First-principles data

According to r2SCAN, the Hf-Pb compound Hf3Pb [Cmcm, no. 63] (at the lattice parameters of Hf3Sn) has a density of states within about 0.2 eV of the Fermi energy of 0.697 states/eV per atom. At the rMS-RPBEl level, Au4Ge (gold germanide) [P4/nbm, no. 125] (remark: doubtful: it includes the strain energy of another functional's geometry) shows an E_form of 0.03 eV per atom. According to r2SCAN, Sn3SeTe2 [P-3m1, no. 164] (uniaxially strained by -1% along [0001]) has a ΔE vs. the undeformed cell of 0.449 meV/atom and a uniaxial normal stress (compression negative) of -0.468 GPa. According to LDA, Mg2GeO4 [I-42d] (+1.5% biaxial strain in the (001) plane) has a calculated minimum direct energy gap of 3.208 eV. In the lab, Mg2GeO4 (spinel, Fd-3m) shows an optical gap of 5.1 eV (film, spectroscopic ellipsometry). At the PET-MAD-S 1.6 (machine-learned potential) level, scheelite-type VLuO4 [I41/a, no. 88] (uniaxially strained by +1% along [110]) shows a mean atomic volume of 11.3 A^3/atom. Measurements on unstrained VLuO4 (I41/amd) find a volume of 12.80 Å³/atom (298 K, diffraction). At the HSE06 level, the Pd-Pt-Ag-Zn compound PdPtAgZn [I4/mmm, no. 139] shows a calculated band gap of 0.00 eV. At the N12 level, the Ni-Mn-Ga compound Ni2MnGa [I4/mmm, no. 139] shows a net spin moment of 0.98 Bohr magnetons per atom. Experimentally, Ni2MnGa (L21, Fm-3m) has a saturation moment per atom of 1.04 μB (spontaneous magnetisation at 4.2 or 5 K). According to r2SCAN, CdBeZn2S4 [I-42m] has a 50th-percentile optical transition energy of 6.844 eV. According to PBEsol, ordered In0.8Ga0.2As [I-4, no. 82] (at the lattice parameters of In4GaP5) has a bulk modulus of 93 GPa. According to r2SCAN, Ba4Ga3Si [Pmm2] has a mean atomic volume of 34.6 A^3/atom. According to PBEsol, Ba3Ga4Ge2 (barium gallium germanide) [C2/m, no. 12] (+0.75% equibiaxial strain in (001)) has a mean atomic volume of 27.8 A^3/atom. According to HSE06, the Ag-Zn-Ga compound AgZnGa2 [Cmcm, no. 63] has a frequency of the lowest Γ-point optical mode (negative values denote imaginary frequencies) of 34.00 cm-1. At the LDA (VWN) level, Nb3Co4Al [P4/mmm] shows a density of states within about 0.2 eV of the Fermi energy of 0.673 states/eV per atom. At the SevenNet-l3i5 (machine-learned potential) level, the Hf-Nb-Co-Ru compound HfNb3Co8Ru4 [Pm-3m, no. 221] shows an elastic constant C11 of 163.0 GPa, an elastic constant C12 of 227.0 GPa and an elastic constant C44 of 41.47 GPa. At the LDA level, the Ta-Ti-W-Mo compound TaTiW2Mo2 [I4/mmm, no. 139] shows a density of states within about 0.4 eV of the Fermi energy of 0.742 states/eV per atom. At the WC level, Cs2AgAuSe2 [P-6m2] shows a shear modulus (VRH average) of 17.12 GPa, a Hill Young's modulus EH of 44.02 GPa, an elastic constant C11 of 75.56 GPa, an elastic constant C12 of 42.00 GPa, an elastic constant C13 of 14.21 GPa and an elastic constant C33 of 42.09 GPa. At the ωB97X level, MnSrSeO6 [P312, no. 149] shows a calculated band gap of 8.40 eV. At the SCAN level, Ba2SnTiO6 [P4/mmm] (started as Pmm2) shows a mean atomic volume of 13.4 A^3/atom. At the PBEsol level, the Lu-V compound LuV2 [P6/mmm, no. 191] shows a density of states within about 0.2 eV of the Fermi energy of 1.225 states/eV per atom, an average Fermi velocity of 2.332 10⁵ m/s, a shear modulus (VRH average) of 36.65 GPa, a Hill Young's modulus EH of 99.32 GPa, an elastic constant C11 of 180.1 GPa and an elastic constant C12 of 87.51 GPa. According to PBEsol, pyrochlore Pb2Ta2O7 [Fd-3m] has a VRH Poisson's ratio of 0.276, an isotropic aggregate VP of 5.435 km/s, a vt (polycrystal) of 3.025 km/s and a θD from elastic constants of 416.8 K. At the SevenNet-0 (machine-learned potential) level, the Pt-Rh-Ni compound PtRhNi [P3m1, no. 156] shows a frequency of the lowest Γ-point optical mode (negative values denote imaginary frequencies) of 28.76 cm-1. According to LDA, Ni4SnSb [P4mm] has a mean atomic volume of 13.7 A^3/atom. At the r2SCAN level, Li4Ag [I4/m] shows a density of states within about 0.2 eV of the Fermi energy of 0.369 states/eV per atom. At the HSE06 level, Pb2SnHgS4 (lead tin mercury sulfide) [P2/m, no. 10] (at the lattice parameters of Pb2SnHgSe4) shows a density of states within about 0.2 eV of the Fermi energy of 0.028 states/eV per atom. According to HSE06, W3Se2Te4 [P-6m2, no. 187] has a calculated minimum direct energy gap of 0.712 eV. According to PBEsol, the Y-Au-In compound Y2Au4In3 [P-3m1, no. 164] has a volumetric mass density of 11.50 g/cm3, a mean nearest-neighbour distance of 2.907 Å, a unit-cell edge length a of 4.833 Å, a cell parameter along the c axis of 9.354 Å and a mean first-shell distance ⟨R⟩ for the Au site of 3.049 Å. According to HSE06, VSc2AsO8 [Amm2, no. 38] (+0.75% equibiaxial strain in (001)) has a calculated minimum direct energy gap of 4.982 eV, a 50th-percentile optical transition energy of 9.657 eV, a ΔE vs. the undeformed cell of 0.766 meV/atom and a mean in-plane stress σ∥ (positive = tensile) of 1.427 GPa. According to PBEsol, SnGe2C4Si [Aem2, no. 39] has a calculated band gap of 1.27 eV. At the r2SCAN level, a sheet of ScSb3Se4Te2 (+3% uniaxial strain in its plane, at right angles to a shortest lattice vector, other dimensions held) (remark: doubtful) shows an ionization potential of 5.91 eV. At the HSE06 level, HfK2ClBr5 [I4mm, no. 107] shows an E_form of -1.86 eV per atom. At the PBEsol level, the Sc-Zr compound ScZr5 [Cm, no. 8] (remark: without LO-TO splitting) shows a top zone-centre optical mode of 215 cm-1. At the r2SCAN level, NaSr2Fe2N3 (sodium strontium iron nitride) [C2/c, no. 15] shows a unit-cell edge length a of 6.502 Å, a cell length b of 11.44 Å, a cell parameter along the c axis of 7.034 Å, a volumetric mass density of 4.469 g/cm3, a mean nearest-neighbour distance of 2.108 Å and a lattice angle β of the conventional cell of 90.48 degrees.